DFT results

Within PBE, MoHfN₂ (No. 187) (with the lattice vectors of HfZrN₂) (remark: doubtful) is found to have a mean Fermi velocity ⟨v_F⟩ of 3.167 10⁵ m/s. PtZrS₄ (No. 10) (under biaxial strain of -4.5% in the (100) plane, other dimensions fixed) was studied in PBE+D3(BJ) (remark: doubtful: the gap is so narrow that the bands may be inverted), where its hole conductivity effective mass (directional harmonic mean) equals 0.459 m_0. Within LDA, IrCuAl (P3m1) (remark: doubtful: it includes the strain energy of another functional's geometry) is found to have a formation energy per atom of -0.19 eV per atom. Sn₃CoEr₅ (No. 193) was studied in PBE, where its formation energy per atom equals -0.61 eV per atom. Within rev-vdW-DF2, α-quartz SiO₂ (No. 152) is found to have a calculated E_g of 6.23 eV. When SiO2 (P3121) is measured, the band gap is 8.9 eV (hexagonal, direct). perovskite CdCsF₃ was studied in PBEsol, where its lowest q = 0 optical phonon frequency ν_opt (minus sign if imaginary) equals 77.32 1/cm, its mean electronic dielectric constant ε_∞ equals 2.713, its static refractive index n(0) averaged over directions equals 1.647 and its birefringence n_∥ − n_⊥ relative to the optic axis equals 0.000. Within PBEsol, AlBi2FeO6 (R3) is found to have a maximum site-projected spin moment of 3.915 μ_B. Within PBEsol, YSi2NbO8 (I-4) (remark: doubtful: the k-points may have missed a band edge, or a crossing of bands) is found to have an electron effective mass m* of 5.16 m_0. Within LDA, SnPb₄S₂Te₃ (No. 12) is found to have a volume per atom of 29.4 Å³/atom. Within WC, AlSb (No. 59) (+1.6% isotropic strain within the (100) plane) is found to have a D(E) averaged from about 0.2 eV below to about 0.2 eV above E_F of 0.507 states/eV per atom and a mean Fermi velocity ⟨v_F⟩ of 7.340 10⁵ m/s. NiYO₃ (No. 167) was studied in MACE-MPA-0 (machine-learned potential), where its volume per atom equals 11.0 Å³/atom. NbLuC₂ (No. 166) was studied in PBEsol, where its formation energy per atom equals -0.62 eV per atom. Within r2SCAN, Fe₂TiC (No. 225) (remark: doubtful: it includes the strain energy of another functional's geometry) is found to have a formation energy per atom of 0.67 eV per atom. ε-TaN (No. 189) (-0.75% isotropic strain within the (10-10) plane) was studied in PET-OMat-S (machine-learned potential), where its volume per atom equals 11.4 Å³/atom. Measurements on unstrained TaN (P-62m) find a volume of 11.34 Å³/atom (diffraction). Within r2SCAN, Al₄MoTi (No. 13) is found to have a volume per atom of 15.5 Å³/atom. Zr₂BiKO₆ (No. 25) was studied in LDA (remark: doubtful: it includes the strain energy of another functional's geometry), where its formation energy per atom equals -2.85 eV per atom. Within r2SCAN, SnPb₇S₄Se₄ (No. 65) is found to have a volume per atom of 27.6 Å³/atom. Cu₂PbO₃ (No. 65) was studied in PET-OMat-S (machine-learned potential), where its volume per atom equals 14.0 Å³/atom. Within LDA, FeAuC₂O₆ (No. 148) (remark: not the ground state; doubtful) is found to have a net magnetization of 0.49 μB/atom. CuKBrI (No. 160) (pressure: 1.5 GPa) was studied in PBE (remark: doubtful), where its c lattice constant equals 21.59 Å. Within PBE, SiAl2 (P-3m1) is found to have a formation energy per atom of 0.15 eV per atom. PbSi₃C₂Ge₂ (No. 8) was studied in GFN1-xTB (tight binding), where its calculated E_g equals 0.00 eV. Within PBE, CdSbGaS₄ (No. 82) is found to have an electron effective mass m* of 0.50 m_0. GaInPAs (No. 25) (under biaxial strain of +1.5% in the (001) plane, other dimensions fixed) was studied in LDA (remark: without LO-TO splitting), where its highest-frequency Γ mode without LO–TO splitting equals 316 1/cm. PbV₃ (No. 194) (-0.5% isotropic strain within the (0001) plane) was studied in r2SCAN, where its D(E) averaged from about 0.2 eV below to about 0.2 eV above E_F equals 1.176 states/eV per atom, its energy difference ΔE with respect to the unstrained lattice equals 0.718 meV/atom and its average in-plane stress (σ_xx + σ_yy)/2 (tensile > 0) equals -1.179 GPa. Within LDA, SnPbPAs (No. 160) is found to have a volume per atom of 28.3 Å³/atom. Within PBE+U, ZrMnO₃ (No. 148) is found to have a maximum site-projected spin moment of 4.634 μ_B. Within PBE, Cd5HgZn2Se8 (P3m1) (+1% uniaxial strain along [0001]) is found to have a volume per atom of 28.5 Å³/atom. Ga-I was studied in PBE+D3, where its volume per atom equals 20.0 Å³/atom. Experiment gives it a volume of 19.47 Å³/atom (diffraction). ZnMgGeSb₂ (No. 187) (pressure: 1.5 GPa) was studied in MACE-MPA-0 (machine-learned potential), where its volume per atom equals 26.3 Å³/atom. NbW₂VS₈ (No. 25) (-1% [100] uniaxial strain) was studied in PBE, where its net magnetization equals 0.11 μB/atom. GaIn₃N₄ (No. 156) was studied in HSEsol, where its calculated E_g^dir equals 0.805 eV.